Calculated properties

Crystal, Space group, Case, Functional, Remark, Result, measured
orthorhombic WMoC2, Imm2, "Si(C) defect (next to 4 Mo and 2 W), site fraction 1/16", PBEsol, -, substitution energy 2.8 eV, -
InGaS2Se, Cm, "As substituting for S (next to 1 Ga and 2 In), 1 in 12", HSE06, -, calculated widest gap near the Fermi level 1.365 eV; calculated gap between filled and empty levels 0.000 eV, -
monoclinic NaHClBr, Cm, -, r2SCAN, -, lattice constant a 7.569 Å; lattice constant b 4.386 Å; lattice constant c 6.660 Å; density 2.263 g/cm³; mean distance to the nearest neighbour 1.900 Å; β of the conventional cell 112.3 °, -
Li14P2N6O3, P-3, "neutral O interstitial, 25-atom cell, from the pure elements", r2SCAN, -, formation energy -0.9 eV, -
Ca2MgZn3, P63/mmc, "neutral Zn-on-Ca antisite, 36-atom cell", LDA, -, density of states within about 0.4 eV of the Fermi level 0.535 states/eV per atom, -
Ta2Se, P4/nmm, -, optB88-vdW, -, density of states within about 0.4 eV of the Fermi level 0.616 states/eV per atom, -
tetragonal CaNi4Ge6, I-42m, "(100) surface plane, 9.4 Å thick film", r²SCAN+SOC, -, work function 4.5 eV, -
hexagonal Au7Cu2, P-62m, "Zn(Au) defect (12-fold site), site fraction 1/21", HSE06, -, substitution energy -0.6 eV, -
monoclinic Fe2CoPdNi2, C2/m, "(100) surface plane, 11.3 Å thick film", PBEsol, -, density of states within about 0.2 eV of the Fermi level 1.027 states/eV per atom; spin polarisation near the Fermi level -64.36 %; largest spin moment on one atom 2.975 μB, -
tetragonal Mg4Y5Ag, P4/mmm, "neutral v(Y) defect (site 2 of 3), 40-atom simulation cell", LDA, -, density of states within about 0.4 eV of the Fermi level 1.063 states/eV per atom, -
monoclinic Mg2PtAg3O6, C2/m, -, MACE-MPA-0 (machine-learned potential), without LO-TO splitting, highest zone-center phonon frequency 551 cm⁻¹, -
rhombohedral K3LaBr6, R-3, "(11-20) surface plane, 16.5 Å thick film", rev-vdW-DF2, doubtful: it includes the strain energy of another functional's geometry, surface energy 0.3 J/m², -
tetragonal Zr4Ru5Ga, P4/mmm, "neutral v(Ga) defect, 40 atoms per supercell, pure elements as reference", r²SCAN+SOC, doubtful: it includes the strain energy of another functional's geometry, formation energy 3.2 eV, -
Ta3W2Ru, P4/mmm, "(110) surface, 6.8 Å film", HSEsol, -, density of states within about 0.2 eV of the Fermi level 0.699 states/eV per atom, -
cubic Pd2NiZn, Fm-3m, "Pt(Pd) defect, site fraction 1/16", r2SCAN, "doubtful: the cells may be in different spin or electronic states, so their differences needn't come from the stated change", lattice constant a 5.992 Å; change in volume per atom 0.505 %, -
B2 PdCu, Pm-3m, "Ti(Pd) defect, site fraction 1/16", r2SCAN, -, density of states within about 0.4 eV of the Fermi level 0.471 states/eV per atom, -
cubic Pd2AuBi, Fm-3m, "(110) surface plane, 9.3 Å thick film", HSE06, doubtful: it includes the strain energy of another functional's geometry, surface energy 0.8 J/m², -
monoclinic Ti2TaMo6, C2/m, "(010) surface plane, 19.8 Å thick film", HSE06, doubtful: it includes the strain energy of another functional's geometry, surface energy 3.1 J/m², -
cubic lithium chloride, F-43m, "neutral v(Li) defect, 54-atom simulation cell", r²SCAN+D3(BJ), -, calculated widest gap near the Fermi level 6.598 eV; calculated gap between filled and empty levels 0.000 eV, "undoped LiCl (NaCl structure, Fm-3m): band gap 9.4 eV"
monoclinic InGa6P2As5, Cm, -, HSE06, -, calculated widest gap near the Fermi level 1.509 eV; calculated gap between filled and empty levels 1.509 eV, -
tetragonal BaPtSn3, I4mm, -, r2SCAN, -, lattice constant a 4.934 Å; lattice constant c 11.15 Å, "a = 4.85 Å (single crystal, single-crystal X-ray diffraction)"
Cs2OsCl5Br, I4mm, -, SevenNet-l3i5 (machine-learned potential), -, volume 34 Å³ per atom, -
Nb2CoSi2, Immm, -, PBEsol, doubtful: it relaxed to a cell whose proportions differ from the given one's by over 8%, bulk modulus 222 GPa, -
MgScAg2F7, Imm2, "Br substituting for F (site 1 of 6), 1 in 28", rev-vdW-DF2, doubtful: it includes the strain energy of another functional's geometry, substitution energy 2.4 eV, -
Hf2ZrNbN4, I-4m2, -, PBEsol, -, density of states within about 0.2 eV of the Fermi level 0.373 states/eV per atom; shear modulus (Hill average) 163.1 GPa; Young's modulus (Hill average) 412.1 GPa; elastic constant C11 645.4 GPa; elastic constant C12 113.0 GPa; elastic constant C13 112.3 GPa, -
ThSi2-type yttrium disilicide, I4_1/amd, "La(Y) defect, site fraction 1/10", r²SCAN+SOC, doubtful: it includes the strain energy of another functional's geometry, substitution energy -0.3 eV, -
orthorhombic nickel monosilicide, Pmmn, "(100) surface plane, 5.9 Å thick film", r2SCAN, -, mean distance to the nearest neighbour 2.290 Å; distance between the film's outermost nuclei 4.307 Å; shortest distance between two atoms 2.252 Å, -
rhombohedral Sr2RhZn, R3m, -, BLYP, -, density of states within about 0.2 eV of the Fermi level 0.684 states/eV per atom; mean Fermi velocity 4.554 10⁵ m/s, -
monoclinic Ba4SrCaO6, C2/m, -, rigid-ion Morse (force field), -, elastic Debye temperature 306.2 K, -
tetragonal Zr4CoPt, I422, "(100) surface plane, 9.7 Å thick film", r²SCAN+rVV10, -, density of states within about 0.2 eV of the Fermi level 1.141 states/eV per atom, -
Mn4BeSn7, Imm2, far pair, r2SCAN, -, density of states within about 0.4 eV of the Fermi level 0.501 states/eV per atom; spin polarisation near the Fermi level -23.99 %; largest spin moment on one atom 3.776 μB, -
tetragonal CrPd4, I4/m, "(001) surface plane, 3.9 Å thick film", r²SCAN+rVV10, not the ground state, density of states within about 0.2 eV of the Fermi level 1.250 states/eV per atom; spin polarisation near the Fermi level 62.46 %; largest spin moment on one atom 3.603 μB, -